Simulation summary

FePd2Se2 (Ibam); r2SCAN meta-GGA; atomic volume: 17 Å3/atom
La3Ni3Sn (Cmcm); r2SCAN meta-GGA; atomic volume: 23 Å3/atom
B1 ZrC; r2SCAN meta-GGA; atomic volume: 13 Å3/atom; vs lab value: volume = 12.98 Å³/atom (298 K, diffraction)
YPd8 (I4/mmm); r2SCAN meta-GGA; atomic volume: 16 Å3/atom
HfZrN (P3m1); r2SCAN meta-GGA; atomic volume: 16 Å3/atom
Y3InS6 (Cmc21); r²SCAN+rVV10; atomic volume: 23 Å3/atom
CuInSiTe4 (I-4); r²SCAN+rVV10; atomic volume: 31 Å3/atom
La3Ru2Ga2 (P21/m); r2SCAN meta-GGA; atomic volume: 24 Å3/atom
TbIrSi (Pnma); r2SCAN meta-GGA; atomic volume: 18 Å3/atom; vs lab value: volume = 17.88 Å³/atom (diffraction)
Hf2InN (P63/mmc); r2SCAN meta-GGA; atomic volume: 17 Å3/atom
La4As2I3 (P-3m1); r²SCAN+rVV10; atomic volume: 34 Å3/atom
Na2Te4O9 (P-1); HSE06 hybrid DFT; atomic volume: 16 Å3/atom; vs lab value: Na2Te4O9 (Pccn): volume = 15.48 Å³/atom (298 K, diffraction)